DFT results

According to r²SCAN, Sr2AsBr (R-3m, No. 166) (+1.2% isotropic strain within the (0001) plane) (remark: without LO-TO splitting) has a highest optical phonon frequency at Γ of 155 cm⁻¹.
At the r2SCAN+D3(BJ) level, Mg2Hf2AsP3 (Pm, No. 6) shows a D(E) averaged from about 0.2 eV below to about 0.2 eV above EF of 0.134 states/eV per atom.
According to BEEF-vdW, BaTeSe2 (P4mm, No. 99) (-1% isotropic strain within the (001) plane) has a volume per atom of 32.3 Å^3/atom.
Experimentally, IrAl (Pm-3m) has a formation enthalpy of -185 kJ/mol, or -0.961 eV per atom (give or take 0.018, by direct synthesis calorimetry). According to WC, IrAl (P3m1, No. 156) has a heat of formation of -0.38 eV atom⁻¹.
At the PBEsol+U level, LaRuBiO6 (P312) shows a net magnetization of 0.22 μB/atom.
At the PBEsol level, BaSr3Cl4I4 (I4mm) (on the lattice of BaSr3Cl4Br4) (remark: without LO-TO splitting) shows a highest optical phonon frequency at Γ of 199 cm⁻¹.
According to r²SCAN, Sr2HfO4 (Pbam, No. 55) (ε_biax = +3% in the (001) plane, all other strains zero) has a lowest optical-branch frequency at the BZ center (negative for an imaginary mode) of 47.52 cm⁻¹.
At the PET-OMat-S (machine-learned potential) level, YCu2GeSi (I4mm, No. 107) shows a GH of 60.73 GPa, an E_VRH of 153.4 GPa, an elastic stiffness coefficient c11 of 184.4 GPa, an elastic stiffness coefficient c12 of 53.65 GPa, an elastic stiffness coefficient c13 of 79.65 GPa and an elastic stiffness coefficient c33 of 178.6 GPa.
According to PBEsol, In2TeSe (P4mm) has a volume per atom of 27.2 Å^3/atom.
At the HSE06 level, Fe2As2O7 (C2/m, No. 12) (cell parameters taken from Fe2P2O7) shows a net magnetization of 0.73 μB/atom.
At the HSE06 level, RbBa2TaO5 (Immm, No. 71) shows a calculated direct gap Eg,dir of 4.828 eV.
At the r²SCAN level, Ti4AlSiN2 (P-6m2, No. 187) shows a unit cell dimension a of 2.974 Å, a c-axis length of 13.21 Å, a calculated density of 4.505 g/cm^3 and a ⟨dNN⟩ of 2.242 Å.
At the HSE06 level, TaWMoP3 (R3, No. 146) shows a heat of formation of -0.74 eV atom⁻¹.
According to r²SCAN, Hf3In (Pm-3n) (on the lattice of Ta3In) has a D(E) averaged from about 0.2 eV below to about 0.2 eV above EF of 0.791 states/eV per atom.
According to r²SCAN, CaSbN (P21/m, No. 11) has a volume per atom of 20.7 Å^3/atom.
At the r²SCAN level, CuAgZnGeS4 (I-4, No. 82) (remark: without LO-TO splitting) shows a highest optical phonon frequency at Γ of 366 cm⁻¹.
According to mBEEF, LuAl2Si2 (P-3m1, No. 164) (+1.6% isotropic strain within the (0001) plane) has a volume per atom of 19.6 Å^3/atom.
According to MACE-MPA-0+D3(BJ) (machine-learned potential), trirutile-type MgTa2O6 (uniaxially strained by -0.8% along [110]) has a lowest optical-branch frequency at the BZ center (negative for an imaginary mode) of 37.71 cm⁻¹.
According to PET-MAD-S 1.6 (machine-learned potential), Ca2Ag2SeTeF2 (P4mm, No. 99) has a lowest optical-branch frequency at the BZ center (negative for an imaginary mode) of 49.77 cm⁻¹.
At the mBEEF level, HfTiPd2W2 (Imm2) (+0.75% uniaxial strain along [010]) shows a D(E) averaged from about 0.2 eV below to about 0.2 eV above EF of 0.972 states/eV per atom, a strain energy of 0.922 meV atom⁻¹ and a σ (uniaxial, tension positive) of 2.010 GPa.
According to PBEsol, IrCu2Al (F-43m, No. 216) has a volume per atom of 12.7 Å^3/atom.
According to GW (G0W0 from HSE06), Mg2ZnS3 (P-3m1, No. 164) has a calculated band gap of 3.26 eV.
At the PBEsol level, In2Ga2Al3Sb7 (R3m, No. 160) shows an elastic stiffness coefficient c44 of 23.47 GPa, a polycrystalline Poisson's ratio ν (Hill average) of 0.277, a hardness (Vickers, empirical estimate) of 3.900 GPa, an isotropic aggregate VP of 4.064 km s⁻¹, a polycrystalline transverse sound velocity of 2.259 km s⁻¹ and a θD^el of 239.7 K.
According to GLLB-SC, Mg2NBr (R3m, No. 160) has a calculated direct gap Eg,dir of 4.090 eV.
According to SevenNet-0 (machine-learned potential), Mg3ZnSi4O12 (C2) has a volume per atom of 14.4 Å^3/atom.
At the TASK level, NaRuF6 (R-3, No. 148) shows a net magnetization of 0.38 μB/atom.
According to LDA, Mg3Zn2S5 (R-3m) has a volume per atom of 16.5 Å^3/atom.
According to HSE06, Li2CrOCl5 (Cm, No. 8) has a maximum spin magnetic moment on a single atom of 1.000 Bohr magnetons.
At the HISS level, LiAgGa2S4 (I-42m, No. 121) (+2.4% isotropic strain within the (001) plane) shows a volume per atom of 20.9 Å^3/atom.
At the r²SCAN level, HfNb2CN2 (I4mm) shows a volume per atom of 11.3 Å^3/atom.
According to LDA, InGaAl2P3Sb (Cm, No. 8) (remark: doubtful: it includes the strain energy of another functional's geometry) has a mixing energy relative to In2Al2P3Sb and Ga2Al2P3Sb in the Cm structure of -5.963 meV atom⁻¹.
At the HSE06 level, HfNbMo3 (R3m, No. 160) shows a D(E) averaged from about 0.2 eV below to about 0.2 eV above EF of 0.497 states/eV per atom.